Q: What does r2SCAN0 give for YNiAl2 [Cmcm]?
A: The volume per atom is 17.6 A^3/atom.

Q: What does MS2 give for olivine LiNiPO4?
A: The volume per atom is 9.7 A^3/atom.
In the lab, it shows a volume of 9.81 Å³/atom (diffraction).

Q: What does vdW-DF-cx give for Cr3Ir [Pm-3n]?
A: The volume per atom is 12.2 A^3/atom.
Measurements on it find a volume of 12.71 Å³/atom (diffraction).

Task: estimate the r2SCAN+D3 result for Ag5IO6 [R-3c].
Answer: volume per atom 13.4 A^3/atom
In experiments on it, the volume is 13.63 Å³/atom (diffraction).

Q: What does HSE06 give for CsIO3 [R3m]?
A: The volume per atom is 21.3 A^3/atom.
Experiment gives CsIO3 (R3m) a volume of 20.37 Å³/atom (296 K, diffraction).

Task: estimate the PBE+D3 result for AlOCl [Pmmn].
Answer: volume per atom 15.0 A^3/atom
Measurements on it find a volume of 16.71 Å³/atom (diffraction).

Task: estimate the BLYP result for CsPbI2Br [Pnma].
Answer: volume per atom 51.0 A^3/atom
Experiment gives CsPbI2Br (P21/m) a volume of 48.16 Å³/atom (295 K, diffraction).

Q: What does LDA give for α-BeH2?
A: The volume per atom is 7.0 A^3/atom.
As measured, it has a volume of 8.09 Å³/atom (diffraction).